| Formula | Symmetry | Case | Functional | Result | measured |
|---|---|---|---|---|---|
| spinel Cr2ZnO4 | - | spins ferromagnetic | PBEsol | a-axis length 8.301 Å; density 5.419 g/cm³; average nearest-neighbor distance 1.972 Å | Cr2ZnO4 (Fd-3m): density 5290 kg/m³; Cr2ZnO4 (H1_1 (spinel type), Fd-3m): a = 8.33 Å (diffraction) |
| Hf-Mn-Ga-Al compound HfMn6Ga4Al2 | Immm | - | PBE | a-axis length 4.993 Å; b-axis length 8.443 Å; lattice parameter c 8.597 Å | - |
| SrCu2N2 (strontium copper nitride) | P2/m | +1.5% biaxial strain in the (010) plane | PBEsol | a-axis length 4.117 Å; b-axis length 3.283 Å; lattice parameter c 5.472 Å; density 5.766 g/cm³; average nearest-neighbor distance 2.038 Å; minimum first-shell coordination distance d_min of N 1.847 Å | - |
| cubic perovskite NbSrO3 | - | - | PBEsol | a-axis length 4.018 Å; density 5.848 g/cm³; average nearest-neighbor distance 2.176 Å; minimum first-shell coordination distance d_min of O 2.009 Å; d_max from O to its first coordination shell 2.009 Å | a = 4.02 Å (cubic perovskite) |
| ordered In0.5Ga0.5S | P-6m2 | +0.75% biaxial strain in the (0001) plane | PBE+D3(BJ) | a-axis length 3.761 Å; lattice parameter c 15.76 Å; density 4.279 g/cm³; average nearest-neighbor distance 2.452 Å; minimum first-shell coordination distance d_min of Ga 2.399 Å; d_max from Ga to its first coordination shell 2.460 Å | - |
| ε-TiH2 | I4/mmm | -1% biaxial strain in the (110) plane | PBEsol | a-axis length 3.185 Å; lattice parameter c 4.094 Å; density 3.991 g/cm³; average nearest-neighbor distance 1.893 Å; minimum first-shell coordination distance d_min of H 1.893 Å; d_max from H to its first coordination shell 2.279 Å | unstrained TiH2 (tetragonal, I4/mmm): density 3.9 g/cm³; unstrained TiH2 (ε, face-centred tetragonal, I4/mmm): a = 4.44 Å (face-centred tetragonal cell, cathodically formed hydride layer) |
| ordered Hf0.5Ti0.5O2 | P21 | - | PBEsol | a-axis length 4.830 Å; b-axis length 4.922 Å; lattice parameter c 5.077 Å; density 7.990 g/cm³; average nearest-neighbor distance 1.962 Å; β angle of the conventional unit cell 90.08 degrees | Hf0.5Ti0.5O2 (Pbcn): density 7.21 g/cm³ |
| VW3S7Se | P3m1 | +1% biaxial strain in the (0001) plane | PBE+D3(BJ) | a-axis length 3.199 Å; lattice parameter c 24.00 Å; density 7.074 g/cm³; average nearest-neighbor distance 2.409 Å; minimum first-shell coordination distance d_min of Se 2.531 Å; d_max from Se to its first coordination shell 2.531 Å | - |